DFT results

Ni2YSi (space group Pnma) was studied in the RPA on formation and cohesion (on PBEsol's orbitals), where its formation energy by the RPA equals -0.69 eV per atom.

Li3In2 (space group R-3m) was studied in the RPA on formation and cohesion (on PBEsol's orbitals) (remark: from fcc In), where its formation energy by the RPA equals -0.32 eV per atom. Measurements on it find a formation enthalpy of -130.5 kJ/mol (298 K, solution calorimetry in liquid tin).

Within the RPA on formation and cohesion (on PBEsol's orbitals), SnTi2B (space group R-3m) (remark: from hcp Ti and white Sn) is found to have a formation energy by the RPA of -0.58 eV per atom.

WC-type zirconium monotelluride was studied in the RPA on formation and cohesion (on PBE's orbitals), where its formation energy by the RPA equals -1.07 eV per atom and its cohesive energy by the RPA equals 5.09 eV per atom.